First-principles data

formula	space group	system	functional	result	experiment
ZnAl2O4 spinel	Fd-3m	+2.25% uniaxial strain along [111]	GGA-PBEsol	atomic volume 10 Å3/atom	unstrained ZnAl2O4 (Fd-3m): volume 9.44 Å³/atom (diffraction)
ordered Hf₀.₅Zr₀.₅Se₂	-	atomically thin sheet, uniaxially strained by +3% along a shortest lattice vector	DFT-LDA	lattice constant a 3.806 angstrom; unit-cell edge length b 6.344 angstrom; ⟨dNN⟩ 2.635 angstrom; distance between the outermost atomic planes 3.091 angstrom; minimum first-shell distance around Se 2.625 angstrom; longest Se bond length in the first coordination shell 2.667 angstrom	-